Computed values

r2SCAN gives thallium arsenic selenide (Tl<sub>3</sub>AsSe<sub>3</sub>) (R3m) (remark: without LO-TO splitting) a highest-frequency Γ mode without LO–TO splitting of 243 1/cm.
PET-OMat-S (machine-learned potential) predicts that HfPdCuIn (F-43m) (remark: without LO-TO splitting) has a highest-frequency Γ mode without LO–TO splitting of 153 1/cm.
PBEsol gives Al<sub>4</sub>GaNPAs<sub>3</sub> (Cm) (remark: without LO-TO splitting) a highest-frequency Γ mode without LO–TO splitting of 685 1/cm.
PET-MAD-S 1.6 (machine-learned potential) predicts that FeB-type TiSi (Pnma) (+0.8% biaxial strain in the (100) plane) (remark: without LO-TO splitting) has a highest-frequency Γ mode without LO–TO splitting of 438 1/cm.
PBEsol gives RhPdCuAl (F-43m) (+3% (111) biaxial strain, out-of-plane dimension fixed) (remark: without LO-TO splitting) a highest-frequency Γ mode without LO–TO splitting of 283 1/cm.
optPBE-vdW predicts that GeSb<sub>4</sub>Se<sub>7</sub> (P-3m1) (shear strain of +1.5% between the [1-100] and [0001] directions) (remark: without LO-TO splitting) has a highest-frequency Γ mode without LO–TO splitting of 199 1/cm.
r2SCAN predicts that MnCoNi<sub>4</sub> (Pmm2) (remark: without LO-TO splitting) has a highest-frequency Γ mode without LO–TO splitting of 278 1/cm.
PBEsol gives MgPtZnIn (F-43m) (remark: without LO-TO splitting) a highest-frequency Γ mode without LO–TO splitting of 239 1/cm.
r2SCAN gives K2NbF4 (I4/mmm) (remark: without LO-TO splitting) a highest-frequency Γ mode without LO–TO splitting of 524 1/cm.
PET-OMat-S (machine-learned potential) predicts that Ag<sub>9</sub>Li (P4/mmm) (at the lattice parameters of Ag<sub>9</sub>Cu) (remark: without LO-TO splitting) has a highest-frequency Γ mode without LO–TO splitting of 345 1/cm.
r2SCAN gives In<sub>2</sub>Al<sub>2</sub>PSb<sub>3</sub> (Pmm2) (remark: without LO-TO splitting) a highest-frequency Γ mode without LO–TO splitting of 350 1/cm.
r2SCAN gives GaAl<sub>3</sub>P<sub>2</sub>As<sub>2</sub> (Pmm2) (at a pressure of 6 GPa) (remark: without LO-TO splitting) a highest-frequency Γ mode without LO–TO splitting of 477 1/cm.
WC predicts that GaSbO4 (F-43m) (remark: without LO-TO splitting) has a highest-frequency Γ mode without LO–TO splitting of 946 1/cm.
PBEsol gives ZrNbCu<sub>2</sub>Si<sub>4</sub> (P4mm) (remark: without LO-TO splitting) a highest-frequency Γ mode without LO–TO splitting of 381 1/cm.
r2SCAN predicts that Fe<sub>7</sub>Al<sub>2</sub> (P-3m1) (remark: without LO-TO splitting) has a highest-frequency Γ mode without LO–TO splitting of 354 1/cm.
r2SCAN gives K<sub>2</sub>Pd<sub>3</sub>Se<sub>4</sub> (Fmmm) (remark: without LO-TO splitting) a highest-frequency Γ mode without LO–TO splitting of 251 1/cm.
LDA predicts that ordered GaTe<sub>0.5</sub>S<sub>0.5</sub> (P6<sub>3</sub>mc) (at a pressure of 3 GPa) (remark: without LO-TO splitting) has a highest-frequency Γ mode without LO–TO splitting of 336 1/cm.
PET-OMat-S (machine-learned potential) predicts that sodium antimony disulfide (NaSbS<sub>2</sub>) (Pm) (remark: without LO-TO splitting) has a highest-frequency Γ mode without LO–TO splitting of 356 1/cm.
r2SCAN+D4 predicts that BaP2O6 (P-31m) (on the lattice of RaP2O6) (remark: without LO-TO splitting) has a highest-frequency Γ mode without LO–TO splitting of 910 1/cm.
r2SCAN gives CsSn<sub>2</sub>F<sub>5</sub> (I4/mmm) (at the lattice parameters of CsPb<sub>2</sub>F<sub>5</sub>) (remark: without LO-TO splitting) a highest-frequency Γ mode without LO–TO splitting of 306 1/cm.
HSE06 gives TaPd<sub>6</sub>Sn (P4/mmm) (remark: without LO-TO splitting) a highest-frequency Γ mode without LO–TO splitting of 215 1/cm.
HSE06 gives Cd<sub>2</sub>PbS<sub>2</sub>Te (I-4m2) (remark: without LO-TO splitting) a highest-frequency Γ mode without LO–TO splitting of 251 1/cm.
PET-OMat-S (machine-learned potential) gives Ta<sub>2</sub>Nb<sub>3</sub>V (R-3m) (remark: without LO-TO splitting) a highest-frequency Γ mode without LO–TO splitting of 360 1/cm.
MACE-MPA-0 (machine-learned potential) predicts that Ca<sub>5</sub>VO<sub>6</sub> (C2/m) (-2% axial strain in the [010] direction) (remark: not the ground state; without LO-TO splitting) has a highest-frequency Γ mode without LO–TO splitting of 442 1/cm.
PBEsol predicts that VWP<sub>2</sub> (P-3m1) (remark: without LO-TO splitting) has a highest-frequency Γ mode without LO–TO splitting of 454 1/cm.
PET-OMat-S (machine-learned potential) gives ordered HgSe<sub>0.25</sub>Te<sub>0.75</sub> (Pm) (at the lattice parameters of Cd<sub>4</sub>SeTe<sub>3</sub>) (remark: without LO-TO splitting) a highest-frequency Γ mode without LO–TO splitting of 151 1/cm.
SevenNet-l3i5 (machine-learned potential) predicts that ZrTiGe (I4/mmm) (remark: without LO-TO splitting) has a highest-frequency Γ mode without LO–TO splitting of 260 1/cm.
PBEsol predicts that hafnon (hafnium silicate) (remark: without LO-TO splitting) has a highest-frequency Γ mode without LO–TO splitting of 1007 1/cm. Experiment gives HfSiO4 (I41/amd) a highest zone-centre phonon of 1022 cm⁻¹ (powder, Raman spectroscopy).
PET-OMat-S (machine-learned potential) predicts that TiRhIr<sub>2</sub>Al<sub>8</sub> (P4/mmm) (remark: without LO-TO splitting) has a highest-frequency Γ mode without LO–TO splitting of 403 1/cm.
B3LYP+SOC predicts that Ag2CdI4 (I-42m) (remark: without LO-TO splitting) has a highest-frequency Γ mode without LO–TO splitting of 129 1/cm.
r2SCAN gives RbBaBi (P4/nmm) (remark: without LO-TO splitting) a highest-frequency Γ mode without LO–TO splitting of 93 1/cm.
rev-vdW-DF2 gives SrPt<sub>3</sub>In<sub>2</sub> (P6/mmm) (at the lattice parameters of SrPt<sub>3</sub>Al<sub>2</sub>) (remark: without LO-TO splitting) a highest-frequency Γ mode without LO–TO splitting of 320 1/cm.